As2Br3Cd4 (Pa-3), r2SCAN+rVV10 optimized structure
functional: G0W0@HSE06
theoretical smallest direct gap: 2.32 eV

Bi3ClO4 (C2/c)
functional: r²SCAN
theoretical smallest direct gap: 3.07 eV

orthorhombic iodine (Cmce)
functional: PBE+D3
theoretical smallest direct gap: 1.13 eV
experiment: band gap 1.3 eV

siderite (iron carbonate)
functional: vdW-DF3-opt2
theoretical smallest direct gap: 0.19 eV

geikielite (MgTiO3) (R-3)
functional: HSE06+D3
theoretical smallest direct gap: 5.45 eV
experiment: band gap 3.7 eV (geikielite)

cesium silver bismuth chloride double perovskite (Fm-3m)
functional: r2SCAN+D4
theoretical smallest direct gap: 3.19 eV

ZrCl4 (zirconium tetrachloride) (P2/c)
functional: HSEsol
theoretical smallest direct gap: 5.07 eV

OsAl2 (I4/mmm)
functional: revPBE+D3
theoretical smallest direct gap: 1.32 eV